{"formula": "Cd5S2Se2Te", "sg": "R-3m", "xc": "DFT-PBEsol", "density of electronic states g(E) within roughly 0.2 eV on either side of the Fermi level [states/eV per atom]": 0.160}
{"formula": "Mo2N", "sg": "P63/mmc", "xc": "DFT-PBE", "density of electronic states g(E) within roughly 0.2 eV on either side of the Fermi level [states/eV per atom]": 0.820}
{"formula": "β-Sn3N4", "xc": "DFT (r2SCAN)", "E − E(P31c) [meV atom⁻¹]": -4.52}
{"formula": "TiO2", "sg": "P21/c", "case": "on the lattice of HfO2", "experiment": "unstrained TiO2 (phase not stated): refractive index 2.9 (at 488 nm, 298 K)", "xc": "DFT-PBEsol", "orientationally averaged refractive index in the long-wavelength limit": 2.575}
{"formula": "Mg7ZnO8", "sg": "Cmmm", "xc": "DFT (r2SCAN)", "ΔEf [eV per atom]": -2.8}
{"formula": "Zn3S2Se", "sg": "I-4m2", "xc": "DFT-PBEsol", "cell volume per atom [A^3/atom]": 20}
{"formula": "W3MoO12", "sg": "Amm2", "case": "-3% [100] uniaxial strain", "xc": "DFT-PBEsol", "cell volume per atom [A^3/atom]": 14}
{"formula": "In3Sb3SeTe8", "sg": "Cm", "case": "ε_biax = -1.6% in the (001) plane", "xc": "PBE+D3(BJ)", "longest Se bond length in the first coordination shell [angstrom]": 2.736, "out-of-plane strain normal to (001) [%]": 1.999}
{"formula": "Sr2TiNbSe6", "sg": "P4/mmm", "xc": "DFT-PBE", "a-axis lattice constant [angstrom]": 5.083, "unit-cell edge length c [angstrom]": 10.10, "ρ [g/cm³]": 5.029, "mean distance to the closest neighbouring atom [angstrom]": 2.713}
{"formula": "γ-TiCu", "sg": "P4/nmm", "case": "+1.5% uniaxial strain along [110], other dimensions held", "xc": "WC", "density of electronic states g(E) within roughly 0.2 eV on either side of the Fermi level [states/eV per atom]": 0.629, "average vF [10⁵ m/s]": 3.747}
{"formula": "CaCu2Ge2", "sg": "I4/mmm", "xc": "DFT-PBEsol", "density of electronic states g(E) within roughly 0.2 eV on either side of the Fermi level [states/eV per atom]": 0.304, "polarization-averaged intraband plasma energy [eV]": 6.031, "ħω_p,ab [eV]": 5.434, "Drude plasma energy ħω_p along the c axis [eV]": 7.076, "⟨ρλ⟩ (orientational average) [10⁻¹⁶ Ω m²]": 12.27, "ρλ perpendicular to the c-axis [10⁻¹⁶ Ω m²]": 14.58}
{"formula": "anti-Ruddlesden-Popper Ba4Sb2O", "case": "-1.5% [110] uniaxial strain", "experiment": "unstrained Ba4Sb2O (I4/mmm): a = 5.116, c = 17.946 Å (diffraction)", "xc": "DFT (r2SCAN)", "a-axis lattice constant [angstrom]": 5.245, "unit-cell edge length c [angstrom]": 18.43, "ρ [g/cm³]": 5.297, "mean distance to the closest neighbouring atom [angstrom]": 3.032, "shortest bond length from O to its first coordination sphere [angstrom]": 2.623, "longest O bond length in the first coordination shell [angstrom]": 2.623}